DFT (LDA) run on Ti5Al (Cmmm) (remark: doubtful: the average over energy may be far from the value at the Fermi level itself, and can even change the other way) finished: DOS near E_F (about ±0.2 eV) = 1.323 states/eV per atom
r2SCAN+rVV10 run on La2Ag3Pd (Pmm2) finished: ΔH_f = -0.41 eV/atom
DD-RSH-CAM run on MgGeO3 ilmenite, -0.5% [1-100] uniaxial strain finished: calculated E_g = 7.85 eV [experimental value: unstrained MgGeO3 (Pbca): optical gap = 5.68 eV (polycrystal, 295 K, diffuse reflectance)]
TASK run on InS (Pnnm), -1.5% [100] uniaxial strain finished: direction-averaged hole mass m_h (harmonic mean) = 0.717 m₀
DFT-PBEsol run on NdMgPO (R-3m) finished: unit-cell parameter a = 4.047 angstrom, lattice constant c = 30.90 angstrom, density ρ = 4.898 g/cm³, ⟨d_NN⟩ = 2.384 angstrom
RS-DDH run on C20H12F2N4O4 (C2/c), +1% biaxial strain parallel to (100) finished: calculated minimum direct energy gap = 3.695 eV
SevenNet-0 (machine-learned potential) run on Co3PdNi4 (C2/m), -2% biaxial strain parallel to (100) finished: strain energy = 5.895 meV per atom, avg. in-plane stress (+ = tension) = -4.316 GPa
DFT-PBEsol run on Hf2VB6 (P6/mmm) finished: B_0 = 268 GPa
PET-OMat-S (machine-learned potential) run on HfAu4Zn (F-43m) finished: ΔH_f = -0.04 eV/atom
DFT (r2SCAN) run on RuFeIr4 (Pmmm) finished: total magnetic moment per atom = 0.43 Bohr magnetons per atom
MACE-MPA-0 (machine-learned potential) run on Au2AgSn (P4/mmm) finished: volume per atom = 19.9 A^3/atom
PET-MAD-S 1.6 (machine-learned potential) run on ordered GaP0.125As0.5Sb0.375 (R3m) finished: min. optical phonon freq. at Γ (imag. as negative) = 28.39 1/cm
vdW-DF3-opt2 run on ordered TlAlSe0.5S1.5 (C2/m) finished: m_e* = 0.80 m₀
DFT (r2SCAN) run on Pt4Cd3Al (I4/mmm) finished: DOS near E_F (about ±0.2 eV) = 0.211 states/eV per atom, VRH shear modulus G = 59.69 GPa, E_VRH = 160.2 GPa, elastic stiffness constant C11 = 224.4 GPa, elastic stiffness constant C12 = 140.9 GPa, elastic stiffness constant C13 = 138.3 GPa
r2SCAN+D3(BJ) run on ordered Al0.5Ga0.5Te (Cm), +1.5% biaxial strain parallel to (001) finished: volume per atom = 31.5 A^3/atom
evGW0@r2SCAN run on BiAs3Se6 (P21/m), (001) in-plane biaxial strain of +1.5%, no out-of-plane cell relaxation finished: calculated minimum direct energy gap = 1.170 eV
r2SCAN+rVV10 run on Ti4PtS10 (C2/m) finished: unit-cell parameter a = 29.26 angstrom, cell parameter along the b axis = 3.450 angstrom, lattice constant c = 5.732 angstrom, density ρ = 4.059 g/cm³, ⟨d_NN⟩ = 2.409 angstrom, β (conventional cell) = 90.59 degrees
MACE-MPA-0 (machine-learned potential) run on W3ZrS6Te2 (Imm2) (remark: doubtful: it includes the strain energy of another functional's geometry) finished: ΔH_f = -0.71 eV/atom
B3LYP run on ordered Sc0.5In0.5N (Cm) finished: calculated minimum direct energy gap = 2.466 eV
revTPSS run on fct FePt, [110]–[001] shear strain: +1.5% finished: total magnetic moment per atom = 1.64 Bohr magnetons per atom [experimental value: unstrained FePt (P4/mmm): net moment = 1.7 μB/atom]
r2SCAN+rVV10 run on ordered Pb2CdO2Br0.5Cl1.5 (P1), +0.75% biaxial strain parallel to (010) finished: volume per atom = 22.0 A^3/atom
hybrid DFT (HSE06) run on orthorhombic AgCNS finished: calculated E_g = 3.59 eV [experimental value: AgCNS (C2/c): band gap = 3.4 eV (powder, nanostructure, diffuse reflectance)]
MACE-MPA-0 (machine-learned potential) run on Co2Ag2Cu (R3m) (remark: without LO-TO splitting) finished: highest Γ-point phonon frequency = 209 1/cm
DFT (r2SCAN) run on rock-salt CaO (Fm-3m), +2.4% uniaxial strain along [110] finished: strain energy = 4.696 meV per atom, uniaxial normal stress (compression negative) = 4.503 GPa
r2SCAN+SOC run on Hf2CrNi (P4/mmm) finished: total magnetic moment per atom = 0.38 Bohr magnetons per atom
DFT (r2SCAN) run on thortveitite-type In2Ge2O7 (C2/m), -1.2% biaxial strain in the (100) plane finished: strain energy = 2.494 meV per atom, avg. in-plane stress (+ = tension) = -2.322 GPa
DFT-PBEsol run on InB4N5 (I-4) finished: Debye temperature from elastic wave velocities = 1100 K
DFT (r2SCAN) run on In6GaAs6Sb (R3m) finished: calculated E_g = 0.00 eV
EV93 run on Ag6SO6 (R-3) (remark: doubtful: the gap is so narrow that the bands may be inverted) finished: m_e* = 1.03 m₀
DFT (r2SCAN) run on Y3CuSnSe7 (P63) finished: ΔH_f = -1.50 eV/atom
DFT (r2SCAN) run on Nb2MoAl12 (Cm), +1% uniaxial strain along [010] finished: first-shell Mo bond distance (max.) = 2.834 angstrom, average lateral strain = -0.213 %
DFT (r2SCAN) run on rock salt InTe finished: volume per atom = 30.0 A^3/atom [experimental value: volume = 29.22 Å³/atom (diffraction)]